Task: estimate the HISS result for V₆RhCo (space group Pm-3).
Answer: mean density of states in a window of roughly ±0.4 eV centred on E_F 0.414 states/eV per atom

Task: estimate the HSE12s result for antiperovskite Cu₄N.
Answer: theoretical energy gap 0.00 eV

Q: What does hybrid DFT (HSE06) give for a (100)-oriented Pb₄SnS₅ surface (space group I4/m) (t_film = 18.6 Å) (remark: doubtful: the cells may differ in a second way, such as a distortion that only some of them made, so their differences needn't come from the stated change)?
A: The theoretical energy gap is 1.45 eV.
In experiments on bulk Pb0.8Sn0.2S (alloy, Pnma), the band gap is 1.22 eV (295 K, diffuse reflectance).

Task: estimate the DFT-PBEsol result for substitutional Pb on the Tl site (PbTl) in PdTl₂F₆ (space group P-3m1) (1 of 6 replaced).
Answer: total spin moment m_s of the cell 1 μB and highest spin moment of any atom 0.187 μB

Task: estimate the HISS result for a (100)-oriented SrCuNiF₆ surface (space group C2) (t_film = 5.4 Å).
Answer: theoretical energy gap 5.95 eV

Task: estimate the DFT (r2SCAN) result for a (10-10)-oriented Y₃NiCu₂Al₃ surface (space group P-62m) (t_film = 12.0 Å).
Answer: E_vac − E_F 2.95 eV

Task: estimate the DFT (r2SCAN) result for a neutral Cu vacancy (VCu) in IrCuIn₄ (space group P4/mmm) (24-site supercell).
Answer: mean density of states in a window of roughly ±0.4 eV centred on E_F 0.432 states/eV per atom

Q: What does DFT (r2SCAN) give for a (10-11)-cut slab of Mg₈Ag₆Sn (thickness t ≈ 13 Å (ordered-cell indices))?
A: The mean density of states in a window of roughly ±0.2 eV centred on E_F is 0.388 states/eV per atom.

Task: estimate the HISS result for a (11-20)-oriented GaAl₃P₂As₂ surface (space group P3m1) (t_film = 7.9 Å).
Answer: theoretical energy gap 2.67 eV

Task: estimate the DFT-PBEsol result for a (110)-oriented Y₂ScInN₄ surface (space group Pmm2) (t_film = 8.4 Å).
Answer: γ_surf 2.17 J/m^2

Task: estimate the DFT-PBEsol result for TaMoSi₂C₄ (space group P3m1).
Answer: minimum optical phonon frequency ω_min at the Γ point (imaginary modes negative) 65.96 cm-1

Task: estimate the DFT (r2SCAN) result for a (110)-oriented PtNiSb₄ surface (space group P2/m) (t_film = 6.3 Å).
Answer: γ_surf 0.67 J/m^2

Task: estimate the DFT-PBEsol result for BaSr2ReO6 (space group I4/m).
Answer: volume per atom 15.4 Å3/atom

Task: estimate the r2SCAN+rVV10 result for a (100)-oriented Sn₂SbSe₄ surface (space group Fdd2) (t_film = 6.9 Å).
Answer: theoretical energy gap 0.00 eV

Task: estimate the DFT-PBEsol result for Ag₄CoIr₃Te₈ (space group R-3m).
Answer: polycrystalline shear modulus in the Voigt-Reuss-Hill approximation 17.09 GPa, modulus of elasticity (Hill average) 47.55 GPa, C11 98.25 GPa, C12 44.62 GPa, C13 52.22 GPa and C33 191.0 GPa

Q: What does DFT (r2SCAN) give for BaMg₆Al₂ (space group P4/mmm)?
A: The mean density of states in a window of roughly ±0.4 eV centred on E_F is 0.405 states/eV per atom.

Q: What does HISS give for a (10-11)-oriented Ba₂SeH₂ surface (space group P-3m1) (t_film = 17.3 Å)?
A: The theoretical energy gap is 2.93 eV.

Task: estimate the DFT-PBEsol result for Ba₂CuPoO₆ (space group Fm-3m).
Answer: mean density of states in a window of roughly ±0.4 eV centred on E_F 0.280 states/eV per atom

Task: estimate the DFT-PBEsol result for substitutional N on the O site (NO) (3-fold site) in M-europium tantalate (1 of 16 replaced).
Answer: a-axis length 7.051 angstrom, lattice constant b 11.03 angstrom, lattice constant c 5.094 angstrom, average distance from the dopant atom to the nearest neighboring atom 1.986 angstrom and per-atom volume change ΔV/V_0 0.601 %

Q: What does DD-r2SCANH give for Sb substituting for Se (next to 3 W) in WMoS2Se2 (space group P3m1) (12.5% Sb)?
A: The theoretical largest spacing between adjacent energy levels near the Fermi level is 0.866 eV and the theoretical energy gap between occupied and unoccupied states is 0.000 eV.
When WMoS2Se2 (alloy, P63/mmc) is measured, the optical gap is 1.74 eV (nanostructure, UV-Vis absorbance).

Q: What does HSEsol give for a (100)-oriented Sr₂Fe₂OSe₂F₂ surface (space group I4/mmm) (t_film = 6.0 Å) (remark: doubtful: it includes the strain energy of another functional's geometry)?
A: The γ_surf is 1.06 J/m^2.

Q: What does DFT-PBEsol give for Ge substituting for N (6-fold site) in wurtsalt ZnZrN2 (space group P3m1) (1 in 18)?
A: The ΔE_sub is 3.93 eV.

Task: estimate the DFT-PBEsol result for a (100)-oriented SrNi₂Sb₂ surface (space group P4/nmm) (t_film = 6.7 Å).
Answer: theoretical energy gap 0.00 eV

Task: estimate the PET-MAD-S 1.6+D3(BJ) (machine-learned potential) result for a sheet of Ag2TeCl6 (space group R-3) (1 layer) (remark: doubtful).
Answer: cleavage energy E_cl 0.21 J/m^2